Calculated properties

rhombohedral silver chloride [R3m, #160] | PBEsol | hole eff. mass (directional harmonic avg.): 0.758 m_0 | Hill-averaged shear modulus G_H: 2.25 GPa | E_Hill: 6.61 GPa | elastic constant C11: 44.19 GPa | elastic constant C12: 39.47 GPa; vs experiment: AgCl (Fm-3m): shear modulus = 8.03 GPa (isotropic average of measured elastic constants), Young's modulus = 20 GPa
triclinic C22H18O2 [P-1, #2] | rVV10 | lowest Γ-point phonon frequency excluding acoustic modes (imaginary reported as negative): 39.66 cm⁻¹
orthorhombic CaCu2HfS4 [I222, #23], at a pressure of 3 GPa | PBEsol | theoretical VBM–CBM gap: 0.00 eV
trigonal Ga4Al2PSb5 [P3m1, #156], uniaxial strain ∥ [1-100]: +1.5% | PBEsol | cell volume per atom: 27.4 Å^3/atom